Compound, Space group, System, Method, Remark, Result, measured
ilmenite-type lithium metaniobate, -, +1% biaxial strain in the (11-20) plane, CHGNet 0.3.0 (machine-learned potential), without LO-TO splitting, highest phonon wavenumber at q = 0 (without LO–TO splitting) 714 cm-1, "unstrained LiNbO3 (R-3): highest zone-centre phonon = 738 cm⁻¹ (powder, Raman scattering)"
tetragonal PtNi2Si (platinum nickel silicide), I4/mcm, -, r2SCAN meta-GGA, -, room-temperature resistivity 17 μΩ-cm, -